Au3Li3H4F2 (Cm)
functional: HSE06
maximum zone-centre vibrational frequency of the computational cell: 2193 cm-1

Ru3TaSi2 (P4/mmm)
functional: vdW-DF-cx
calculated band gap: 0.00 eV

MgCu2SiSe2Te2 (Fmm2)
functional: GW (G₀W₀@HSE06)
calculated smallest direct gap: 1.599 eV

wurtzite CdS (P63mc), -1.5% uniaxial strain along [1-100]
functional: PBEsol
strain energy per atom: 0.939 meV per atom
uniaxial tensile stress (negative in compression): -0.720 GPa

YO2 (Immm)
functional: HSE06
calculated smallest direct gap: 5.183 eV

yttrium oxyselenide (Y2O2Se) (P-3m1)
functional: sX-LDA
calculated band gap: 2.77 eV

Ir3PtSn8 (Pm-3m)
functional: PBEsol
formation energy: -0.37 eV atom⁻¹

AlGa3N2As2 (Cm)
functional: PBEsol
formation energy: -0.23 eV atom⁻¹

LiK2BiBr6 (R-3), on the lattice of LiK2BiCl6
functional: HISS
calculated band gap: 4.39 eV

Cd2SrRb2S4 (C2/m)
functional: r2SCAN+D3(BJ)
calculated band gap: 2.19 eV

SiGe (R-3m), (11-20) in-plane biaxial strain of +1%
functional: r²SCAN
remark: without LO-TO splitting
maximum zone-center phonon frequency (no LO-TO splitting): 485 cm-1
expt.: Si0.5Ge0.5 (diamond-type random alloy, Fd-3m): highest zone-centre phonon = 490 cm⁻¹ (film, 300 K, Raman scattering)

CdHg3ZnS5 (R3m)
functional: AM05
remark: doubtful: the gap is so narrow that the bands may be crossed or inverted
calculated smallest direct gap: 0.038 eV

half-Heusler IrTiAs, under biaxial strain of +1% in the (001) plane, other dimensions fixed
functional: LDA
calculated band gap: 0.80 eV

La2Y2Sn2O (I4/mmm)
functional: r²SCAN
formation energy: -1.57 eV atom⁻¹

Ga5P2AsSb2 (R3m)
functional: PBEsol
elastic stiffness coefficient c44: 34.06 GPa
Poisson's ratio ν_H in the Hill approximation: 0.260
empirical-model Hv: 5.528 GPa
isotropic aggregate V_P: 4.721 km s⁻¹
polycrystalline transverse sound velocity: 2.688 km s⁻¹
θ_D^el: 308.8 K

Ba2InPO6 (Fm-3m), +2.25% biaxial strain in the (001) plane
functional: HSE06
calculated band gap: 1.99 eV

Mo5Y (P4/mmm), in the unit cell of ScMo5
functional: PBEsol+DMFT
largest long-lived d-shell local moment in the paramagnetic state: 0.119 Bohr magnetons
largest instantaneous d-shell magnetic moment: 1.776 Bohr magnetons
quasiparticle mass renormalisation: 1.099

CrYF6 (Fm-3m)
functional: PBEsol
remark: doubtful
average electron effective mass: 1.39 m0

PdKCsGe2 (P-6m2)
functional: HSE06
volume per atom: 43.5 Å3/atom

BiSnIn (F-43m)
functional: PET-OMat-S (machine-learned potential)
volume per atom: 35.0 Å3/atom

BaCaGeBi (Pmmm), on the lattice of BaCaSnBi
functional: PBEsol+D3(BJ)
N(E) within ~0.2 eV of E_F: 0.560 states/eV per atom
⟨v_F⟩: 6.884 10⁵ m/s

fergusonite lutetium tantalate (C2/c), (001) in-plane biaxial strain of -1.6%
functional: r²SCAN
remark: without LO-TO splitting
maximum zone-center phonon frequency (no LO-TO splitting): 838 cm-1

NbTi5C3N3 (P3m1)
functional: HISS
volume per atom: 9.7 Å3/atom

Cu2TaTi (Fm-3m)
functional: LDA
lowest zone-center optical phonon frequency (negative if imaginary): 132.0 cm-1

SnNiSb (Pmn2_1)
functional: PBEsol
lowest zone-center optical phonon frequency (negative if imaginary): 80.46 cm-1

Y2La2O4TeSe (Amm2), (001) in-plane biaxial strain of +1%
functional: r²SCAN
static relative permittivity: 31.0

Hg2CdS2Se (R3m)
functional: BEEF-vdW
bulk modulus: 43 GPa

RhZrAs (F-43m)
functional: PBEsol
average electron effective mass: 0.31 m0

barium aluminum tantalate (Ba2AlTaO6) (Fm-3m)
functional: r2SCAN+D3(BJ)-ATM
average electron effective mass: 0.92 m0

Pb4CGe3 (P-4m2), (001) in-plane biaxial strain of -1.5%
functional: vdW-DF3-opt2
volume per atom: 28.1 Å3/atom

Ga4CdSb4Te (R3m)
functional: r²SCAN
lowest zone-center optical phonon frequency (negative if imaginary): 28.32 cm-1

LiHfPtAl (F-43m), on the lattice of LiHfPtIn
functional: r²SCAN
average distance from each atom to its closest neighbor: 2.798 angstrom
average Al-site bond length (8 nearest neighbors): 2.798 angstrom